| Crystal | Space group | System | Theory | Remark | Result | measured |
|---|---|---|---|---|---|---|
| stannite Cu2CdGeSe4 | I-42m | Ca substituting for Cd, 1 in 4 | v2-sregTM | - | calculated maximum gap around the Fermi energy 0.209 eV; calculated E$_{gap}$ (HOMO-LUMO) 0.209 eV | undoped Cu2CdGeSe4 (I-42m): band gap = 1.29 eV (300 K) |
| cubic perovskite SrFeO3 | Pm-3m | Ga substituting for Fe, 1 in 7 | HSE06 | - | density of states N(E) averaged over approximately E$_{F}$ ± 0.4 eV 0.067 states/eV per atom; spin polarisation in the vicinity of the Fermi level 71.02 %; net spin magnetization integrated over the cell 23 μ_B; largest local magnetic moment (spin contribution) 3.439 μ_B | - |
| rhombohedral Bi$_{2}$Se$_{3}$ | R$\bar{3}$m | substitutional Te impurity at the Se site ($\mathrm{Te_{Se}}$) (6-fold site), sublattice concentration 1/21 | rVV10 | - | substitution energy 0.52 eV | - |
| Cu2O | Pn-3m | Cr substituting for Cu, 1 in 16 | PBEsol+DMFT | - | largest persistent d-electron local moment in the paramagnet 4.562 μ_B; largest instantaneous d-shell moment m$_{inst}$ 4.612 μ_B | - |
| TiNb$_{2}$Mo$_{5}$ | I4/mmm | - | SG4 | - | density of states N(E) averaged over approximately E$_{F}$ ± 0.4 eV 0.808 states/eV per atom | - |
| AgAuPdSn (11$\bar{2}$0) | P3m1 | slab thickness = 9.2 Å | HSE03 | doubtful: it includes the strain energy of another functional's geometry | surface energy per unit area 0.64 J m-2 | - |
| InGa7Te2Se6 | P1 | neutral Se vacancy (site 5 of 6), 32-atom cell | rVV10 | - | mean outward displacement of first-shell atoms from the defect site 0.207 angstrom; largest displacement magnitude among host-lattice atoms 0.631 angstrom | - |
| Sr$_{3}$MnN$_{3}$ (0001) | P6$_{3}$/m | slab thickness = 13.0 Å | vdW-DF | - | magnetization M 0.17 μB/atom | - |
| PtNi$_{3}$ | Cmmm | neutral H interstitial ($\mathrm{H_{i}}$), cell size N$_{atoms}$ = 32 | r2SCAN | - | density of states N(E) averaged over approximately E$_{F}$ ± 0.4 eV 1.096 states/eV per atom; spin polarisation in the vicinity of the Fermi level -72.69 %; net spin magnetization integrated over the cell 21.45 μ_B; largest local magnetic moment (spin contribution) 0.874 μ_B | - |
| HfSn$_{3}$S$_{8}$ | Pm | neutral S vacancy ($\mathrm{V_{S}}$) (site 4 of 8), 24-site supercell, all Δμ = 0 relative to the elemental phases | r2SCAN+D3(BJ) | - | E$_{f}$ 2.09 eV | - |
| Nb$_{4}$InGaB$_{2}$ | P$\bar{6}$m2 | substitutional Pb impurity at the In site ($\mathrm{Pb_{In}}$), sublattice concentration 1/4 | PBEsol | - | substitution energy 0.25 eV | - |
| Cs2AgAuCl2Br4 | I4/mmm | Se substituting for Cl, 1 in 8 | PET-OMat-S+D3(BJ) (machine-learned potential) | - | substitution energy 2.65 eV | - |
| CuCrS2 | R3m | neutral Cr vacancy, 28-atom cell | r2SCAN | doubtful: the moment doesn't fit the electron count, so bands are partly filled on this k-mesh | net spin magnetization integrated over the cell 15.15 μ_B; largest local magnetic moment (spin contribution) 2.913 μ_B | - |
| MgNbOsGa | F$\bar{4}$3m | substitutional Sc impurity at the Mg site ($\mathrm{Sc_{Mg}}$), sublattice concentration 1/8 | PBEsol+DMFT | - | largest persistent d-electron local moment in the paramagnet 0.018 μ_B; largest instantaneous d-shell moment m$_{inst}$ 1.698 μ_B | - |
| CaRuCoSi$_{2}$ | I$\bar{4}$m2 | - | r2SCAN-L | - | density of states N(E) averaged over approximately E$_{F}$ ± 0.4 eV 0.494 states/eV per atom | - |
| MgLaNiAl | Cmc21 | - | PBEsol | - | V/N 19.8 A^3/atom | - |
| WMoCuAl$_{9}$ | P312 | neutral Cu-on-Al antisite ($\mathrm{Cu_{Al}}$) (site 1 of 4), cell size N$_{atoms}$ = 36 | PBEsol | - | density of states N(E) averaged over approximately E$_{F}$ ± 0.4 eV 0.502 states/eV per atom | - |
| beta-GaS | P63/mmc | Fe substituting for Ga, 1 in 16 | GW (G0W0@r2SCAN) | doubtful | calculated maximum gap around the Fermi energy 1.553 eV; calculated E$_{gap}$ (HOMO-LUMO) 1.553 eV | undoped GaS (P63/mmc): band gap = 2.5 eV |
| Ti3Fe2Pd | P4/mmm | (110) surface, 10.1 Å film | r2SCAN+rVV10 | - | workfunction 4.43 eV | - |
| Nb$_{4}$Pt (001) | C2/m | slab thickness = 8.2 Å | PBEsol | - | density of states N(E) averaged over approximately E$_{F}$ ± 0.2 eV 1.065 states/eV per atom | - |
| SrCuIn3 | I4mm | La substituting for Sr, 1 in 5 | HSE06 | - | density of states N(E) averaged over approximately E$_{F}$ ± 0.4 eV 0.339 states/eV per atom | - |
| Li$_{4}$CuNCl$_{2}$ | Immm | - | PBEsol | - | lowest q = 0 optical phonon frequency ν$_{opt}$ (minus sign if imaginary) 105.4 1/cm | - |
| ordered Ta$_{1.25}$Nb$_{0.75}$C | Cm | substitutional W impurity at the Nb site ($\mathrm{W_{Nb}}$) (site 1 of 3), dopant: W, 16.7% | r2SCAN | - | unit cell dimension a 11.24 angstrom; cell parameter along the b axis 3.112 angstrom; lattice parameter c 10.78 angstrom; doped-site bond distance d$_{avg}$, averaged over the 3 nearest neighbours 2.144 angstrom; ΔV$_{atom}$/V$_{atom}$ -0.897 % | - |
| Zr$_{2}$Mo$_{3}$Ge$_{4}$ (100) | P2$_{1}$/c | slab thickness = 12.8 Å | PBEsol | - | calculated energy gap 0.00 eV | - |
| HfWAg | P4/nmm | - | r2SCAN+SOC | - | density of states N(E) averaged over approximately E$_{F}$ ± 0.4 eV 0.447 states/eV per atom | - |
| Fe$_{2}$Ga$_{3}$ (0001) | P$\bar{3}$m1 | slab thickness = 14.6 Å | HSEsol | doubtful: it includes the strain energy of another functional's geometry | surface energy per unit area 1.82 J m-2 | - |
| SrPtAl2 | R-3m | - | PBEsol | - | elastic stiffness constant C$_{13}$ 19.00 GPa; elastic stiffness constant C$_{33}$ 89.08 GPa; elastic stiffness constant C$_{44}$ 21.10 GPa; Poisson's ratio from the Hill-averaged bulk and shear moduli 0.264; polycrystalline longitudinal sound velocity 4.299 km s⁻¹; isotropic aggregate V$_{S}$ 2.436 km s⁻¹ | - |
| Cr$_{2}$Ru | Fd$\bar{3}$m | neutral He interstitial ($\mathrm{He_{i}}$), Ru-rich limit, 24-atom supercell | PET-OMAD-S (machine-learned potential) | - | E$_{f}$ 5.01 eV | - |
| Au$_{7}$Zn$_{2}$Ga$_{2}$ (010) | Imm2 | slab thickness = 6.2 Å | r2SCAN | - | density of states N(E) averaged over approximately E$_{F}$ ± 0.2 eV 0.277 states/eV per atom | - |
| TiPtAl | P6$_{3}$/mmc | substitutional Ge impurity at the Al site ($\mathrm{Ge_{Al}}$), sublattice concentration 1/12 | PBEsol+DMFT | - | largest persistent d-electron local moment in the paramagnet 0.247 μ_B; largest instantaneous d-shell moment m$_{inst}$ 1.623 μ_B | - |
| Cu$_{2}$HgGeSe$_{2}$Te$_{2}$ | Fmm2 | neutral Se-on-Ge antisite ($\mathrm{Se_{Ge}}$), 32-site supercell, all Δμ = 0 relative to the elemental phases | PBEsol | - | E$_{f}$ 1.37 eV | - |
| In$_{4}$Al$_{3}$P$_{3}$As$_{4}$ | Cm | substitutional Hg impurity at the Al site ($\mathrm{Hg_{Al}}$) (site 2 of 3), sublattice concentration 1/9 | LDA | doubtful: it includes the strain energy of another functional's geometry | substitution energy 1.76 eV | - |